First-principles data

When InAlN₂ (space group P3m1) is calculated with r2SCAN+rVV10, the net magnetic moment μ is 0.0 μB/atom. We ran DFT (r2SCAN) on NaSiBO₄ (space group P2₁/c) and found that its V/N is 11 A^3/atom. Measurements on NaSiBO4 (P21/c) find a volume of 10.20 Å³/atom (diffraction). When the (110) surface of CdZnIn4Se4S4 (space group F-43m) is calculated with DFT (r2SCAN) (remark: may be polar), the γ_surf is 0.5 J/m2. When LiCu₂AsS₄ (space group I-42m) is calculated with hybrid DFT (HSE06), the V/N is 19 A^3/atom. We ran DFT (r2SCAN) on NaInGeO₄ (space group Pnma) and found that its bulk modulus K is 109 GPa. When double perovskite Sr₂NdSbO₆ is calculated with DFT (r2SCAN), the heat of formation is -2.8 eV per atom. We ran DFT (r2SCAN) on a (201) slab of Tl₂TiO₃ (space group Pnma) and found that its γ_surf is 0.3 J/m2. We ran DFT (PBEsol) on LuAuAl2 (space group P4/mmm) and found that its V/N is 18 A^3/atom. We ran DFT (r2SCAN) on SrNb3O6 (space group P-6) (remark: the magnetic order is undecided) and found that its net magnetic moment μ is 0.0 μB/atom. When Pd₂TlPb₃ (space group Fmm2) is calculated with DFT (r2SCAN), the net magnetic moment μ is 0.0 μB/atom. We ran r2SCANh on Cu₁₆Mg₈RuSi₇Se₂₄S₈ (space group Cm) and found that its bandgap calculated with spin–orbit coupling (SOC) is 1.30 eV, its ρ is 4.51 g/cm³ and its decomposition energy (negative if stable) is 31 meV atom⁻¹. We ran DFT (r2SCAN) on GeAs (space group I4₁/a) and found that its heat of formation is 0.1 eV per atom. When Cs₃SbSe₃ (space group P2₁3) is calculated with hybrid DFT (HSE06), the calculated smallest direct gap is 3.09 eV and the bandgap calculated with spin–orbit coupling (SOC) is 3.00 eV. We ran a calculation of effective masses (r2SCAN on HSE06's structure, without spin-orbit coupling) on LiGaGe₂N₄ (space group I-4) and found that its m*e along the lightest axis is 0.24 mₑ, its m*e along the heaviest axis is 0.25 mₑ, its DOS effective mass of electrons mde is 0.24 mₑ, its vertical energy gap from the conduction band edge to the next band up is 0.97 eV, its minimum CB to CB+1 separation ΔE_min around the CBM is 0.91 eV and its energy of the lowest opposite-spin conduction state above the conduction band minimum is 0.00 eV. When Hf₃N₄ (space group I4/mmm) is calculated with DFT (r2SCAN), the shear modulus μ is 154 GPa and the Young's modulus E is 381 GPa. When NiSnTeO6 (space group P-31c) is calculated with hybrid DFT (HSE06) (remark: the magnetic order is undecided), the net magnetic moment μ is 0.0 μB/atom. When TiNiCu₂ (space group I4/mmm) is calculated with DFT (r2SCAN), the ρ is 7.94 g/cm³, the decomposition energy (negative if stable) is 50 meV atom⁻¹, the cohesive energy (E_coh) is 4.46 eV per atom and the density of states at the Fermi level is 0.65 per eV per atom. When LaCuSe2 (space group P21/c) (elements: metals) is calculated with DFT (r2SCAN) (remark: another defect is cheaper), the minimum swap energy ΔE_swap over pairs of unlike atoms is 3.67 eV. We ran r2SCAN+rVV10 on KYHfTiO₆ (space group P2₁/c) and found that its bulk modulus K is 124 GPa. We ran HSE06's gap, shifted by Allen-Heine-Cardona theory (r2SCAN) and a learned potential's expansion (of a structure that only it relaxed) on Li2CdSiSe4 (space group P-421m) and found that its 300 K electronic band gap with lattice vibrations treated in r²SCAN is 2.60 eV. We ran DFT (r2SCAN) on Li₂MgZr₂N₄ (space group R-3m) and found that its heat of formation is -1.4 eV per atom. We ran DFT (r2SCAN) on the (13-41) surface of Ti6Ru6OsAl (space group R-3) and found that its γ_surf is 3.1 J/m2. When Rb₃Ga₁₃As₁₀ (space group Pm-3) is calculated with r2SCAN+rVV10, the heat of formation is -0.4 eV per atom. We ran DFT (r2SCAN) on Ta₁₂As₉S₈ (space group R3m) and found that its heat of formation is -0.8 eV per atom.